Calculated properties

With r²SCAN+rVV10, we obtain for ZrSn (F-43m) a calculated direct band gap of 0.39 eV.
With r²SCAN+rVV10, we obtain for zinc selenite (R-3) a calculated direct band gap of 3.98 eV.
Calculations on Ba4P2O (I4mm) with HSE yield a calculated direct band gap of 1.27 eV.
With r²SCAN, we obtain for lead(II) oxide (P2_13) a calculated direct band gap of 2.73 eV. In the lab, PbO (P4/nmm) shows a smallest direct gap of 2.84 eV (300 K, optical absorption).
With HSE, we obtain for tin tungstate (I4_1/a) a calculated direct band gap of 3.23 eV. Experiment gives SnWO4 (β, P213) an optical gap of 2.91 eV (powder, microcubes).
Calculations on LuBi2O4Br (P4/mmm) with HSE yield a calculated direct band gap of 2.83 eV.
With HSE, we obtain for GaTeCl (P1) a calculated direct band gap of 3.55 eV.
With r²SCAN, we obtain for RuPo2 (Pa-3) a calculated direct band gap of 0.45 eV.
With HSE, we obtain for Ti2O4·3H2O (C2) a calculated direct band gap of 5.04 eV.
With HSE, we obtain for Si2ON2 (C2/c) a calculated direct band gap of 6.90 eV.
Calculations on Li2P2S6 (C2/m) with HSE yield a calculated direct band gap of 3.22 eV.
With HSE, we obtain for Li3PbSb3Te7 (R3) a calculated direct band gap of 1.05 eV.
With HSE, we obtain for Tl2HgGeTe4 (I-42m) a calculated direct band gap of 0.69 eV.
Calculations on AsPO4 (Cc) with HSE yield a calculated direct band gap of 5.81 eV and a mass density of 3.47 g/cc.
With HSE, we obtain for thallium antimony sulfide (C2/c) a calculated direct band gap of 2.00 eV, a mass density of 5.38 g/cc and an energy above the lowest-energy combination of other phases of 15 meV/atom. When TlSbS2 (P-1) is measured, the smallest direct gap is 1.69 eV (300 K, reflectivity). When TlSbS2 (weissbergite, P-1) is measured, the density is 5.79 g/cm³.
Calculations on KGe2SbTe4 (R-3m) with HSE yield a calculated direct band gap of 1.24 eV.